Computed values

Formula	Symmetry	Method	Remark	Result	observed
Sc2PbSnO6	P4/mmm, #123	r²SCAN	-	theoretical density 6.022 g/cc; ⟨d_NN⟩ 2.136 Å; unit cell dimension a 4.141 Å; c-axis lattice parameter 8.232 Å; mean Sc-site bond distance (CN = 12) 2.936 Å	-
indium metal	I4_1/amd, #141	GGA-PBE	doubtful	theoretical density 6.641 g/cc	In (A6, I4/mmm): density = 7.31 g/cm³ (298 K)
MnCo3	P4/mmm, #123	GGA-PBE	-	theoretical density 9.102 g/cc; ⟨d_NN⟩ 2.454 Å; unit cell dimension a 2.463 Å; c-axis lattice parameter 6.969 Å; mean Co-site bond distance (CN = 12) 2.460 Å	-
aluminium nitride	P6_3/mmc, #194	GGA-PBE	-	theoretical density 3.952 g/cc; ⟨d_NN⟩ 2.051 Å; unit cell dimension a 2.855 Å; c-axis lattice parameter 4.881 Å; shortest interatomic distance involving Al 2.051 Å	AlN (wurtzite, P63mc): density = 3.3 g/cm³ (298 K)
Ga2AlBN2As2	P3m1, #156	GGA-PBE	-	theoretical density 4.929 g/cc; ⟨d_NN⟩ 1.945 Å; unit cell dimension a 3.442 Å; c-axis lattice parameter 11.66 Å; average distance from the B site to its first coordination shell 1.580 Å	-
Rb2PbCuBr6	Fm-3m, #225	r²SCAN	-	theoretical density 4.655 g/cc; ⟨d_NN⟩ 2.873 Å; unit cell dimension a 10.95 Å; mean Rb-site bond distance (CN = 12) 3.876 Å	-
Al6AsSb5	Cm, #8	GGA-PBEsol	-	theoretical density 4.151 g/cc; ⟨d_NN⟩ 2.601 Å; unit cell dimension a 14.27 Å; unit cell dimension b 4.306 Å; c-axis lattice parameter 12.17 Å; lattice parameter β (conventional cell) 115.2 deg	-
L12 Fe3Ga	Pm-3m	GGA-PBEsol	-	theoretical density 8.320 g/cc; ⟨d_NN⟩ 2.558 Å; unit cell dimension a 3.618 Å; mean Ga-site bond distance (CN = 12) 2.558 Å	a = 3.701 Å (diffraction)
IrRu3	R-3m	GGA-PBE	-	theoretical density 14.70 g/cc; ⟨d_NN⟩ 2.686 Å; unit cell dimension a 2.703 Å; c-axis lattice parameter 26.52 Å; mean Ru-site bond distance (CN = 12) 2.701 Å	-
Cs2AgScCl6	P-3m1, #164	GGA-PBEsol	-	theoretical density 3.662 g/cc; ⟨d_NN⟩ 2.734 Å; unit cell dimension a 7.231 Å; c-axis lattice parameter 6.322 Å; mean Ag-site bond distance (CN = 6) 2.689 Å	-
mercury difluoride	Fm-3m, #225	GGA-PBEsol	-	theoretical density 9.324 g/cc; ⟨d_NN⟩ 2.399 Å; unit cell dimension a 5.539 Å; mean Hg-site bond distance (CN = 6) 2.399 Å	a = 5.54 Å (fluorite type)
rock-salt titanium(III) nitride	-	GGA-PBEsol	-	theoretical density 5.532 g/cc; ⟨d_NN⟩ 2.102 Å; unit cell dimension a 4.204 Å; mean Ti-site bond distance (CN = 6) 2.102 Å	density = 5.4 g/cm³ (cubic (fcc)), a = 4.24 Å
hcp metallic lithium	P6_3/mmc, #194	GGA-PBEsol	-	theoretical density 0.574 g/cc; mean Li-site bond distance (CN = 12) 3.052 Å	density = 0.544 g/cm³ (hcp, 78 K, X-ray diffraction)
HfZr2WBr12	R-3m, #166	LDA	-	theoretical density 4.626 g/cc; ⟨d_NN⟩ 2.531 Å; unit cell dimension a 7.261 Å; c-axis lattice parameter 35.47 Å; mean Br-site bond distance (CN = 2) 2.567 Å	-
SnSi2C3	P3m1	GGA-PBEsol	-	theoretical density 4.804 g/cc; ⟨d_NN⟩ 1.918 Å; unit cell dimension a 3.244 Å; c-axis lattice parameter 7.998 Å; mean Sn-site bond distance (CN = 4) 2.100 Å	-
CoPtCu2	Pmmm, #47	GGA-PBEsol	-	theoretical density 12.94 g/cc; ⟨d_NN⟩ 2.512 Å; unit cell dimension a 2.642 Å; unit cell dimension b 3.563 Å; c-axis lattice parameter 5.195 Å; mean Cu-site bond distance (CN = 12) 2.587 Å	-
NaGaSeTe	P4mm, #99	GGA-PBEsol	-	theoretical density 5.320 g/cc; ⟨d_NN⟩ 2.988 Å; unit cell dimension a 3.400 Å; c-axis lattice parameter 8.079 Å; mean Na-site bond distance (CN = 13) 3.292 Å	-
CuNbO3	R-3c, #167	GGA-PBEsol	-	theoretical density 6.224 g/cc; ⟨d_NN⟩ 1.964 Å; unit cell dimension a 5.148 Å; c-axis lattice parameter 14.26 Å; mean Cu-site bond distance (CN = 3) 1.954 Å	-
HfVSi2	Cmmm, #65	GGA-PBE	-	theoretical density 7.775 g/cc; ⟨d_NN⟩ 2.551 Å; unit cell dimension a 3.644 Å; unit cell dimension b 4.487 Å; c-axis lattice parameter 7.461 Å; mean Hf-site bond distance (CN = 12) 2.882 Å	-
LiCu2Al2	P4/nmm, #129	GGA-PBEsol	-	theoretical density 4.013 g/cc; ⟨d_NN⟩ 2.509 Å; unit cell dimension a 3.664 Å; c-axis lattice parameter 11.59 Å; average distance from the Cu site to its first coordination shell 2.574 Å	-
Sr2ZrSnO6	P4/mmm	GGA-PBEsol	-	theoretical density 5.813 g/cc; ⟨d_NN⟩ 2.205 Å; unit cell dimension a 4.107 Å; c-axis lattice parameter 8.148 Å; mean Zr-site bond distance (CN = 6) 2.055 Å	-
BaCaTi2O6	P4/mmm, #123	GGA-PBE	-	theoretical density 4.974 g/cc; ⟨d_NN⟩ 2.118 Å; unit cell dimension a 3.952 Å; c-axis lattice parameter 7.890 Å; mean Ba-site bond distance (CN = 12) 2.843 Å	-
Mn3Co3GaSi	P4mm, #99	GGA-PBEsol	-	theoretical density 8.204 g/cc; ⟨d_NN⟩ 2.401 Å; unit cell dimension a 3.866 Å; c-axis lattice parameter 5.950 Å; mean Si-site bond distance (CN = 12) 2.515 Å	-
cubic barium metastannate	-	GGA-PBEsol	-	theoretical density 7.140 g/cc; ⟨d_NN⟩ 2.239 Å; unit cell dimension a 4.135 Å; mean Sn-site bond distance (CN = 4) 2.067 Å	density = 7.24 g/cm³ (cubic, 298 K), a = 4.116 Å (cubic perovskite)